Computed values

formula & space group & system & theory & remark & result & experiment \\
\hline
NbV5Si2 & P-4m2, #115 & - & r2SCAN meta-GGA & - & crystal density 6.23 g/cm3; cohesive energy per atom 5.35 eV atom⁻¹; DOS at the Fermi level 1.064 per eV per atom & - \\
YTiWO5N(2 1 0) surface & Pna21, #33 & - & r2SCAN meta-GGA & - & surface energy σ 1.33 J/m² & - \\
HgCdIn2 & P4/mmm, #123 & - & r2SCAN meta-GGA & - & cell volume per atom 24.6 Å³ per atom & - \\
HfTi3TaN5 & Imm2, #44 & - & r2SCAN meta-GGA & - & cell volume per atom 10.2 Å³ per atom & - \\
As4S4 & C2/c, #15 & temperature: 600, bands: hse06, doping: 21 & r²SCAN's bands fitted to HSE06's (with spin-orbit coupling) & - & E_g used (HSE06+SOC, < 0 for band overlap) 2.37 eV & - \\
BiHfTaMoS6 & P63/m, #176 & - & DFT (PBEsol) & - & ΔE_f -1.06 eV atom⁻¹ & - \\
Rb3Au7 & Cmmm & - & r2SCAN meta-GGA & - & net magnetization 0.00 μB per atom & - \\
MnTi2O5 & Cmcm, #63 & - & r²SCAN+U, with HSE06's ε∞ & - & highest Γ-point phonon frequency including LO–TO splitting 845 cm⁻¹; Δn(0) 1.03 & - \\
Pd2PtCdIn2 & Pmc21 & - & r2SCAN meta-GGA & - & ΔE_f -0.52 eV atom⁻¹ & - \\
LiYCd2Te4 & P3m1, #156 & - & r²SCAN+rVV10 & - & crystal density 5.22 g/cm3; energy relative to the most stable decomposition products 40 meV per atom; cohesive energy per atom 3.31 eV atom⁻¹ & - \\
BeGaNS & R3m, #160 & carriers: holes & HSE06 with spin-orbit coupling where it matters, averaged at 300 K, over all directions & - & direction-averaged hole mass from HSE06 1.08 m_e & - \\
Mg2AsH & I-42d, #122 & - & r2SCAN meta-GGA & - & net magnetization 0.00 μB per atom & - \\
Cu9Be5AuSi5S20 & I-4, #82 & - & r2SCAN meta-GGA & - & cell volume per atom 16.8 Å³ per atom & - \\
KCuO2(2 0 -1) surface & C2/m, #12 & - & r²SCAN+U & - & E_vac − E_VBM 3.17 eV & - \\
NaAg2TaSeS3 & Pmn21, #31 & - & r²SCAN+rVV10 & - & cell volume per atom 24.8 Å³ per atom & - \\
Li2CuTaS4 & P-42m & - & r2SCAN meta-GGA & - & crystal density 3.18 g/cm3; energy relative to the most stable decomposition products 34 meV per atom; cohesive energy per atom 4.48 eV atom⁻¹ & - \\
Y3Ag2AuTe6 & P31m, #157 & - & HSE06 hybrid DFT & - & calculated min. direct gap 2.04 eV; crystal density 6.33 g/cm3; energy relative to the most stable decomposition products 36 meV per atom & - \\
Ti2TlC & P63/mmc & (10-12) surface & r2SCAN meta-GGA & - & vacuum work function 3.35 eV & - \\
SnGeTeSe & Cm, #8 & - & r2SCAN meta-GGA & - & crystal density 5.82 g/cm3; energy relative to the most stable decomposition products 52 meV per atom; cohesive energy per atom 3.19 eV atom⁻¹ & - \\
Sb5Se8 & F-43m, #216 & - & G0W0@r²SCAN & - & reduction in band dispersion at E_F by G₀W₀ corrections to r²SCAN -9 %; occupied band width W_occ (G0W0 starting from r²SCAN) 5.59 eV; G0W0 quasiparticle weight at the Fermi level (r2SCAN starting point) 0.69 & - \\
Li16Cu5Al11 & I-43m, #217 & - & r2SCAN meta-GGA & - & cell volume per atom 14.4 Å³ per atom & - \\
NaInTe2 & I-42d, #122 & - & r²SCAN+rVV10 & - & calculated band gap 1.77 eV & - \\
Ni2Ge(10-11) surface & P-62m, #189 & no spin & r2SCAN meta-GGA & - & surface energy σ 1.52 J/m² & - \\
NaCa2Bi3 & P-62m & - & rev-vdW-DF2 & - & net magnetization 0.00 μB per atom & - \\
Sc15W8Ru24N12 & P-3, #147 & - & r2SCAN meta-GGA & - & calculated band gap 0.00 eV & - \\
Sc2Zr3Te6 & P-31m, #162 & - & a calculation of the electrons' pair interaction (RPA screening on LDA's bands) & - & Fermi-surface-averaged screened Coulomb interaction μ 0.31 & - \\
ReAl2Sn & P21/c, #14 & - & r2SCAN meta-GGA & - & net magnetization 0.00 μB per atom & - \\
tetragonal BiOI & P4/nmm, #129 & - & r2SCAN meta-GGA & - & cell volume per atom 25.7 Å³ per atom & volume 24.34 Å³/atom (295 K, diffraction) \\
CuCdPtTiO6 & P2221, #17 & temperature: 300 & Boltzmann equation in r²SCAN+rVV10 & - & r2SCAN+vdW average phonon linewidth-to-frequency ratio at 300 K 3.3 %; fraction of the phonon thermal conductivity carried by interband tunneling at 300 K (r2SCAN BTE) 11.31 % & - \\
HgNbHS2 & P-6m2, #187 & - & r²SCAN+rVV10 & - & cell volume per atom 17.6 Å³ per atom & - \\
Pd3SnO8 & Pmn21, #31 & - & Boltzmann equation in r²SCAN & - & fraction of the phonon thermal conductivity carried by interband tunneling at 300 K (r2SCAN BTE) 1.20 %; max-to-min anisotropy ratio of the phonon thermal conductivity at 300 K from r²SCAN BTE calculations 2.59; lowest directional κ_L at 300 K (r2SCAN, phonon BTE) 21.74 W/(m K); average relative linewidth ⟨Γ/ω⟩ at 300 K from the r2SCAN phonon Boltzmann equation 0.47 %; direction-averaged lattice contribution to the thermal conductivity at 300 K from Boltzmann transport theory at the r2SCAN level 35.83 W/(m K) & - \\
Cu3GeO4 & C2/m, #12 & - & r²SCAN+U & the magnetic order is undecided & net magnetization 0.12 μB per atom & - \\